crystal	symmetry	system	theory	mean atomic volume [Å³/atom]	observed
wolframite-type magnesium tungstate	-	biaxially strained by -1% in the (010) plane	GGA-PBEsol	10.8	unstrained MgWO4 (P2/c): volume = 10.98 Å³/atom (diffraction)
ordered GaAs0.8Sb0.2	#160	-	GGA-PBEsol	24.4	-